DFT results

WC gives Au3 In2 Sn1 (C2/m) (remark: doubtful: it relaxed to a cell whose proportions differ from the given one's by over 8%) an enthalpy of formation of -0.08 eV/atom.

MACE-MPA-0 (machine-learned potential) gives Cu1 In1 (Pm-3m) a relative energy vs. the P3m1 polymorph of -65.23 meV/atom.

PET-OMat-S (machine-learned potential) predicts that In4 S1 Se2 Te1 (Fmm2) (-4.5% biaxial (001) strain at constant perpendicular cell length) has a strain energy Es of 25.39 meV/atom and a direction-averaged in-plane stress σip (positive for tension) of -3.430 GPa.

PET-OMat-S (machine-learned potential) predicts that O8 Si3 Zr1 (Cmmm) (constrained to the GeSi3O8 lattice) has a lowest q = 0 optical phonon frequency ν_opt (minus sign if imaginary) of -112.5 1/cm.

SevenNet-0 (machine-learned potential) predicts that Al5 As2 P2 Sb1 (R3m) has a bulk modulus of 71 GPa.

DFT (PBEsol) gives Mo2 Ru3 (P-3m1) (at 2.5 gigapascals) a volume per atom of 14.1 Å3/atom.

rev-vdW-DF2 predicts that FePtO3 (Cmcm) (at 4 GPa) has a density of states within about 0.2 eV of the Fermi energy of 0.640 states/eV per atom, a spin polarization near EF of -99.43 % and a highest spin magnetic moment among all atomic sites of 3.616 μB.

As measured, unstrained MgNb2O6 (Pbcn) has a volume of 11.31 Å³/atom (diffraction). DFT (PBE) predicts that MgNb2O6 (P-421m) (+1.5% uniaxial strain along [110]) has a volume per atom of 11.9 Å3/atom.

DFT (PBEsol) predicts that As1 Bi1 I1 P1 (P3m1) (at 2 gigapascals) has a length of lattice vector a of 3.789 Å, a lattice parameter c of 24.24 Å, a ρ_calc of 7.304 g/cm^3, a mean nearest-neighbour (NN) spacing of 2.799 Å, a d_min(I–first shell) of 3.125 Å and a longest I bond length in the first coordination shell of 3.789 Å.

DFT-LDA predicts that WMoIrAg (Pmm2) has a volume per atom of 14.9 Å3/atom.

DFT-LDA gives O3 Pb1 Sn1 (Amm2) (under biaxial strain of -2.4% in the (001) plane) a longest O bond length in the first coordination shell of 2.081 Å and a (001) out-of-plane strain of 2.046 %.

PBEsol+D3(BJ) gives Al1 As3 Ga2 (I-4m2) a calculated energy gap of 0.56 eV.

WC predicts that orthorhombic TiNiSi (Pnma) (-1.5% biaxial strain in the (001) plane) has a density of states within about 0.4 eV of the Fermi energy of 0.510 states/eV per atom.

DFT (PBE) gives BaMg4 (I4/mmm) a density of states within about 0.2 eV of the Fermi energy of 0.739 states/eV per atom.

DFT (PBE) predicts that C7 Ta5 W2 (R-3m) (uniaxial [1-100] strain of -2%) has a volume per atom of 10.9 Å3/atom.

r2SCAN meta-GGA gives Li1 Na5 S6 (Amm2) (remark: doubtful: it includes the strain energy of another functional's geometry) an enthalpy of formation of -1.01 eV/atom.